Simulation summary

When InCu3O2 (Cmce) is calculated with SevenNet-0 (machine-learned potential), the heat of formation is -0.51 eV/atom.
When a sheet of MoReS2Se2 (+0.75% biaxial strain in its plane) is calculated with PBE+SOC, the DOS within ~0.2 eV of EF is 0.495 states/eV per atom.
When cuprous chromite (C2/m) (biaxial ε∥ = -0.5%, (001) plane) is calculated with PBEsol, the lattice parameter a is 4.906 Å, the cell length b is 2.944 Å, the c is 5.976 Å, the mass per unit volume is 5.876 g/cm^3, the mean nearest-neighbor separation is 1.873 Å and the distance from chromium to the closest atom in its first coordination shell is 1.969 Å.
We ran r2SCAN on Cd6SSe2Te3 (P3m1) and found that its harmonic mean of the directional hole effective masses is 0.252 m_0.
We ran r2SCAN+rVV10 on Y2HfGeO7 (Cm) (under 5 GPa) and found that its mean atomic volume is 11.8 Å³ per atom.
When alpha-LiSiNO (ε_[010] = -2.4%, uniaxial) is calculated with vdW-DF-C09, the harmonic mean of the directional hole effective masses is 2.071 m_0, the elastic strain energy is 2.774 meV/atom and the stress along the uniaxial loading direction (positive for tension) is -3.734 GPa.
We ran PBE+D3(BJ) on SbNbCl8 (Cmmm) and found that its mass per unit volume is 3.079 g/cm^3, its mean nearest-neighbor separation is 2.393 Å, its lattice parameter a is 7.257 Å, its cell length b is 9.939 Å, its c is 7.452 Å and its mean radius of the first coordination shell around the chlorine site is 2.394 Å.
We ran PET-OMAD-S (machine-learned potential) on ScSnInC2 (P-4m2) and found that its lowest zone-centre optic mode frequency (negative when imaginary) is -42.96 cm-1.
We ran PBEsol on W2Ta (I4/mmm) and found that its heat of formation is -0.11 eV/atom.
We ran PBE on WRuO4 (Cmmm) (-1% biaxial strain in the (010) plane) and found that its mean atomic volume is 10.9 Å³ per atom.
When ordered Sn0.5Si0.5O2 (Pc) (biaxial ε∥ = +4.5%, (001) plane) is calculated with r2SCAN, the electron effective mass m* is 0.59 m_0.
When 21R-silicon carbide (biaxial ε∥ = +2%, (0001) plane) is calculated with RPBE, the harmonic mean of the directional hole effective masses is 0.514 m_0. In the lab, unstrained SiC (6H, P63mc) shows a hole mass of 1 m_e (single overall value).
When GaAl2AsSb2 (P3m1) (-2.25% equibiaxial strain in (0001), other strain components zero) is calculated with SevenNet-0 (machine-learned potential), the lowest zone-centre optic mode frequency (negative when imaginary) is 38.61 cm-1.
We ran PBE0 on ordered Sc0.5Al0.5N (P3m1) (with the lattice vectors of AlGaN2) and found that its theoretical energy band gap is 5.07 eV.
We ran PET-OMAD-S (machine-learned potential) on Zr3CN (R3m) and found that its VRH shear modulus G is 84.36 GPa, its polycrystalline Young's modulus (Hill) is 214.0 GPa, its elastic constant C11 is 298.9 GPa, its elastic constant C12 is 75.69 GPa, its elastic constant C13 is 86.16 GPa and its elastic constant C33 is 292.9 GPa.
When ordered In0.5Ga0.25Al0.25N (I-4) (shear strain of +4.5% between the [100] and [001] directions) is calculated with PBEsol, the mean nearest-neighbor separation is 1.965 Å, the distance from nitrogen to the closest atom in its first coordination shell is 1.885 Å and the maximum distance from N to its first-shell neighbors is 2.168 Å.
When Sc2InGaO6 (R3) (+1.5% biaxial strain in the (0001) plane) is calculated with HSE06, the theoretical energy band gap is 4.47 eV.
When hexagonal hafnium diboride is calculated with PBEsol, the mean atomic volume is 9.7 Å³ per atom. As measured, it has a volume of 9.90 Å³/atom (diffraction).
We ran MACE-MPA-0 (machine-learned potential) on TiWAl2Ru2 (Imm2) and found that its mean atomic volume is 14.8 Å³ per atom.
When HfZrTiN3 (P3m1) (biaxial ε∥ = +0.75%, (0001) plane) is calculated with AM05, the DOS within ~0.2 eV of EF is 0.339 states/eV per atom.
When cubic zinc sulphide (-2.4% strain along the [110] axis, no transverse cell relaxation) is calculated with PBE, the static relative permittivity is 9.1. As measured, unstrained ZnS (sphalerite, F-43m) has a static permittivity of 8.3 (at 10^12 Hz).
We ran PBEsol on ordered BeHf0.25Ti0.75Si (P2/m) (shear strain of +1.5% between the [010] and [001] directions) and found that its DOS within ~0.4 eV of EF is 0.275 states/eV per atom, its elastic strain energy is 1.194 meV/atom and its shear stress is 1.995 GPa.
We ran r2SCAN on NaAsSeTe (R3m) (with the lattice vectors of NaSbSeTe) and found that its theoretical min. direct gap is 1.333 eV.
We ran PBEsol on gallium orthophosphate (Pnma) and found that its electron effective mass m* is 0.42 m_0.